First-principles data

| formula | symmetry | observed | theory | result |
|---|---|---|---|---|
| Zr₄BN | Imma | - | r²SCAN | electrons per atom (filled shells, Zr 4d) 2.8; band centre from the Fermi level (filled shells, Zr 4d) -1.93 eV; electrons per atom (filled shells, B 2p) 2.5; band centre from the Fermi level (filled shells, B 2p) -2.17 eV; electrons per atom (filled shells, N 2p) 4.1; band centre from the Fermi level (filled shells, N 2p) -4.91 eV |
| CsCuCl3 | C2/m | CsCuCl3 (distorted hexagonal perovskite, P6522): bulk modulus 17 GPa (300 K, synchrotron powder XRD in diamond anvil cell) | r²SCAN+rVV10 | gap slope with pressure -42.5 meV/GPa; theoretical gap slope with log volume 0.86 eV; theoretical least direct gap slope with log volume 0.73 eV; log moment slope with log volume 0.03; hydrostatic bulk modulus 20.3 GPa |
| CaRh₆As₄ | P6̄m2 | - | r²SCAN | plasma frequency 3.03 eV; rms Fermi velocity 3.40 ×10⁵ m/s; resistivity times mean free path 19.1 ×10⁻¹⁶ Ω m²; lowest plasma frequency 2.98 eV; highest plasma frequency 3.05 eV; resistivity times mean free path along best axis 19.1 ×10⁻¹⁶ Ω m² |
| C16H13BrOS | Cc | - | r²SCAN+rVV10 | mean electron effective mass 5.90 electron masses |
| C22H12MnO8 | P-1 | - | r²SCAN+rVV10 | theoretical least direct gap 1.82 eV |
| Rb₄PaF₁₀ | C2/m | - | r²SCAN | effective density of valence states at 300 K 1.6e+21 per cm³; distance to the next valence band of its spin 0.02 eV; distance to the valence top of the other spin 0.00 eV |
| Pd8P2S | C2/m | - | r²SCAN | resistivity times mean free path along worst axis 23.3 ×10⁻¹⁶ Ω m² |
| Ca2Ru2GeSi | P4mm | - | r²SCAN | reflectance (450 nm) 35 %; reflectance (550 nm) 46 %; reflectance (633 nm) 43 %; reflectance (650 nm) 43 % |